Simulation summary

| formula | space group | case | method | remark | average volume per atom [Å^3/atom] | experiment |
|---|---|---|---|---|---|---|
| ZnTe | F-43m | - | bond-order (force field) | - | 27.4 | volume = 28.22 Å³/atom (diffraction) |
| wurtzite InN | P63mc | at 3 GPa | DFT-PBE | - | 16.1 | InN (P63mc) at ambient pressure: volume = 15.39 Å³/atom (diffraction) |
| L10 NiCu | - | - | EAM (force field) | - | 11.3 | - |
| rock-salt LiBr | Fm-3m | - | DFT-PBEsol | - | 19.8 | volume = 20.81 Å³/atom (diffraction) |
| Ti | P6/mmm | at 12 GPa | DFT-PBE | - | 15.6 | Ti (P63/mmc) at ambient pressure: volume = 17.64 Å³/atom (diffraction) |
| Pt2Ga3 | P-3m1, trigonal | (0001)-plane biaxial strain: +1.5% | DFT-r2SCAN | - | 16.6 | unstrained Pt2Ga3 (P-3m1): volume = 15.95 Å³/atom (diffraction) |
| Pd2AuCuSn | P3m1 | - | DFT-PBEsol | - | 17.5 | - |
| ordered Sr0.5Ca0.5O | P4/mmm, tetragonal | - | TPSS | - | 15.8 | - |
| wurtzite ZnSe | P63mc, hexagonal | - | optB88-vdW | - | 24.1 | volume = 22.39 Å³/atom (diffraction) |
| ordered Cd0.5Hg0.5S | P-4m2, tetragonal | - | PET-OMAD-S (machine-learned potential) | - | 25.0 | - |
| V2TaNbC4 | P4/mmm, tetragonal | - | DFT-r2SCAN | - | 10.2 | - |
| cubic BaF2 | Fm-3m, cubic | - | DFT-PBEsol | doubtful | 19.2 | volume = 19.86 Å³/atom (diffraction) |
| zinc-blende AlP | - | - | PBEsol+D3(BJ) | - | 20.1 | - |
| rock-salt NaF | Fm-3m | -1% uniaxial strain along [111] | PET-OMAD-S+D3(BJ) (machine-learned potential) | - | 11.9 | unstrained NaF (Fm-3m): volume = 12.44 Å³/atom (303 K, diffraction) |
| delafossite AgRhO2 | R-3m, rhombohedral | - | DFT-PBE | - | 13.2 | - |
| Na2AuSn | F-43m, cubic | - | DFT-PBEsol | - | 21.0 | - |